Simulation summary

- Co₄RuZr (No. 216), (001)-plane biaxial strain: -2%: BEEF-vdW density of states within about 0.2 eV of the Fermi level 1.058 states/eV per atom, spin polarisation near the Fermi level -62.00 %, largest spin moment on one atom 1.456 μB
- NiNbSi₃ (No. 65), uniaxial strain ε = -1.6% along [001]: vdW-DF3-opt2 density of states within about 0.2 eV of the Fermi level 0.516 states/eV per atom
- La3Cd4 (Immm): GGA-PBEsol (remark: doubtful) density of states within about 0.2 eV of the Fermi level 0.894 states/eV per atom
- VGeO₄ (No. 82): GGA-PBEsol density of states within about 0.2 eV of the Fermi level 0.441 states/eV per atom, spin polarisation near the Fermi level 99.97 %, shear modulus (Hill average) 10.57 GPa, Young's modulus (Hill average) 26.21 GPa, elastic constant C11 36.24 GPa, elastic constant C12 -5.50 GPa
- CuUAs₂ (No. 129): GGA-PBEsol density of states within about 0.2 eV of the Fermi level 1.647 states/eV per atom, spin polarisation near the Fermi level 81.00 %, shear modulus (Hill average) 58.02 GPa, Young's modulus (Hill average) 148.9 GPa, elastic constant C11 193.7 GPa, elastic constant C12 85.34 GPa
- AlInPAs (No. 109): r²SCAN density of states within about 0.2 eV of the Fermi level 0.333 states/eV per atom
- ScP (P-6m2), +3% uniaxial strain along [11-20]: WC density of states within about 0.2 eV of the Fermi level 0.184 states/eV per atom, mean Fermi velocity 3.959 10⁵ m/s
- PdTeSe (No. 31): DFT-LDA density of states within about 0.2 eV of the Fermi level 0.593 states/eV per atom
- 1T-TaTe₂ (No. 164): DFT-LDA density of states within about 0.2 eV of the Fermi level 0.628 states/eV per atom, mean Fermi velocity 4.848 10⁵ m/s, shear modulus (Hill average) 35.06 GPa, Young's modulus (Hill average) 86.90 GPa, elastic constant C11 137.9 GPa, elastic constant C12 33.48 GPa
- SiGe (No. 119), with the lattice vectors of SiSn: WC density of states within about 0.2 eV of the Fermi level 0.471 states/eV per atom, mean Fermi velocity 11.27 10⁵ m/s
- Zn₂MgBa (No. 160), uniaxial strain ε = +1% along [0001]: GGA-PBEsol density of states within about 0.2 eV of the Fermi level 0.748 states/eV per atom, mean Fermi velocity 3.943 10⁵ m/s, energy relative to the unstrained cell 0.332 meV/atom, uniaxial stress, positive in tension 0.388 GPa
- Ga₃Ni₂Mg₂ (No. 12): GGA-PBEsol density of states within about 0.2 eV of the Fermi level 0.303 states/eV per atom
- AlHf₂ (No. 139): HSE density of states within about 0.2 eV of the Fermi level 0.312 states/eV per atom, mean Fermi velocity 7.286 10⁵ m/s
- PtCo₆Rh (No. 187): BEEF-vdW density of states within about 0.2 eV of the Fermi level 0.751 states/eV per atom, spin polarisation near the Fermi level -55.30 %, largest spin moment on one atom 1.724 μB, magnetocrystalline anisotropy (positive for an easy axis) 0.017 meV/atom, magnetocrystalline anisotropy per volume (positive for an easy axis) 0.239 MJ/m³, orbital moment of the most magnetic element 0.070 μB
- PtNi (R-3m): r²SCAN density of states within about 0.2 eV of the Fermi level 0.639 states/eV per atom, mean Fermi velocity 5.388 10⁵ m/s, spin polarisation near the Fermi level -44.17 %, largest spin moment on one atom 0.967 μB; vs measured: Ni0.5Pt0.5 (alloy, Fm-3m): ordered moment = 0.28 μB (for Ni, magnetic diffuse neutron scattering)
- PdMn₅ (No. 47): r²SCAN density of states within about 0.2 eV of the Fermi level 0.948 states/eV per atom
- VGe₂ (No. 139): OFR2 density of states within about 0.2 eV of the Fermi level 0.425 states/eV per atom, mean Fermi velocity 4.933 10⁵ m/s
- ZnMgPb₂Se₄ (No. 47): vdW-DF2 density of states within about 0.2 eV of the Fermi level 0.304 states/eV per atom
- TiMnSb₂ (No. 164): SCAN density of states within about 0.2 eV of the Fermi level 0.413 states/eV per atom, mean Fermi velocity 4.493 10⁵ m/s, spin polarisation near the Fermi level 2.71 %, largest spin moment on one atom 3.897 μB
- Cu₂SiSe₄ (No. 121), (110) plane strained biaxially by +2.4%, remaining dimensions unchanged: r²SCAN density of states within about 0.2 eV of the Fermi level 0.868 states/eV per atom, energy relative to the unstrained cell 7.505 meV/atom, mean in-plane stress, positive in tension 2.266 GPa
- Ru₃WHf₂Si₃ (No. 38): DFT-LDA density of states within about 0.2 eV of the Fermi level 0.569 states/eV per atom
- MoLa₂MgO₆ (No. 148): r2SCAN+SOC density of states within about 0.2 eV of the Fermi level 0.440 states/eV per atom, largest spin moment on one atom 1.591 μB, largest orbital moment on one atom, in size 0.151 μB
- ScTiFe2C (P4/mmm), on the lattice of ScMnFe2C: PBEsol+SOC density of states within about 0.2 eV of the Fermi level 0.889 states/eV per atom, largest spin moment on one atom 0.001 μB
- VTe₂ (No. 187), ferromagnetic: optPBE-vdW density of states within about 0.2 eV of the Fermi level 0.207 states/eV per atom, spin polarisation near the Fermi level -24.53 %, largest spin moment on one atom 1.035 μB